Simulation summary

a hybrid's calculation of manganese's light (HSE06 ΔSCF on r2SCAN+U's structure, scaled to measurement) predicts that Ba2Ca(BO3)2 (space group C2/m) has an E<sub>em</sub>(Mn²⁺) of 2.063 eV. DFT-r2SCAN predicts that Nb<sub>7</sub>IrGa<sub>24</sub>(112) surface (space group P4/mmm) has a surface energy σ of 1.21 J/m². DFT-r2SCAN predicts that MgPd<sub>2</sub>Si (space group Cmcm) has a ΔH<sub>f</sub> of -0.69 eV atom⁻¹. DFT-r2SCAN predicts that Ba<sub>24</sub>RhSn<sub>7</sub>O<sub>40</sub>(101) surface (space group I-4) (remark: may be polar) has a surface energy σ of 0.80 J/m². DFT-r2SCAN gives CaCo<sub>3</sub>Si<sub>2</sub> (space group Imma) a computed band gap E<sub>g</sub> of 0.00 eV. DFT-r2SCAN predicts that Hf<sub>5</sub>FeSb<sub>2</sub>(100) surface (space group I4/mcm) has a surface energy σ of 1.27 J/m². DFT-r2SCAN gives the (20-21) surface of Hf6In2N (space group P-3m1) a work function of 4.07 eV. vdW-DF3-opt2 gives Nb<sub>3</sub>Se<sub>2</sub> (space group I4/mmm) a volume per atom of 19.4 Å3/atom. DFT-r2SCAN predicts that Tc<sub>3</sub>Ni (space group P6<sub>3</sub>/mmc) has a shear modulus μ of 163 GPa and an elastic modulus (E) of 415 GPa. DFT-HSE06 predicts that Ag<sub>2</sub>ZnSiO<sub>4</sub> (space group Pc) has a computed E<sub>g</sub> (direct) of 2.30 eV, a computed E<sub>g</sub> (with SOC) of 2.17 eV, a mass per unit volume of 5.87 g/cm3 and a formation energy with respect to competing phases of 12 meV atom⁻¹. DFT-r2SCAN gives Ca<sub>3</sub>Ni<sub>4</sub>Ge<sub>4</sub> (space group I-43m) a ΔH<sub>f</sub> of -0.57 eV atom⁻¹. r2SCAN+U predicts that ZnW<sub>2</sub>O<sub>6</sub> (space group Pmn2<sub>1</sub>) has a volume per atom of 11.6 Å3/atom. DFT-HSE06 gives zinc-blende aluminum monophosphide a computed band gap E<sub>g</sub> of 2.27 eV. In experiments on it, the band gap is 2.43 eV. r2SCAN+rVV10 gives Y<sub>5</sub>SiTe<sub>4</sub> (space group C2/m) a volume per atom of 28.3 Å3/atom. r2SCAN+rVV10 gives PdF2-type magnesium difluoride a magnetic moment of 0.00 μB/atom. DFT-r2SCAN gives LiZnCl<sub>3</sub> (space group Cmc2<sub>1</sub>) a magnetic moment of 0.00 μB/atom. DFT-r2SCAN gives Cu2Co3Ce (space group P6/mmm) a maximum local moment m<sub>max</sub> of 1.69 μ_B, a magnetic polarization J of 0.44 T and an abs((N_↑ − N_↓)/(N_↑ + N_↓)) at E<sub>F</sub> of 49 %. r2SCAN+rVV10 gives CsHgSbSe<sub>3</sub>(130) surface (space group Cmc2<sub>1</sub>) a surface energy σ of 0.26 J/m². DFT-r2SCAN gives Zr<sub>3</sub>N(20-23) surface (space group P6<sub>3</sub>/mmc) a surface energy σ of 1.89 J/m². r2SCAN for the defects, against the other code's G0W0 band edges predicts that ThTa<sub>2</sub>O<sub>7</sub> (space group C2/m) has a p-type doping limit above the G0W0 VBM of 1.99 eV and an n-type dopability limit E<sub>C</sub> − E<sub>F</sub> (E<sub>C</sub> from one-shot GW) of -0.48 eV. DFT-HSE06 gives FeSi<sub>4</sub>P<sub>4</sub> (space group P1) a computed band gap E<sub>g</sub> of 1.85 eV. Experiment gives it a band gap of 1.18 eV (powder, diffuse reflectance). DFT-PBEsol predicts that Ca<sub>16</sub>Zr<sub>15</sub>WO<sub>48</sub> (space group P-1) has a mass per unit volume of 4.86 g/cm3, a formation energy with respect to competing phases of 20 meV atom⁻¹ and a density of states at the Fermi level of 0.08 per eV per atom. DFT-HSE06 gives BaZnB<sub>2</sub>O<sub>5</sub> (space group C2) a computed E<sub>g</sub> (direct) of 5.87 eV, a computed E<sub>g</sub> (with SOC) of 5.38 eV, a mass per unit volume of 4.20 g/cm3 and a formation energy with respect to competing phases of 3 meV atom⁻¹. RPA, on RPBE's structures predicts that NaAg<sub>2</sub>(111) surface (space group Fd-3m) (remark: relaxed again to a volume 10% larger than its try's) has a CO adsorption energy (RPA) of -0.02 eV.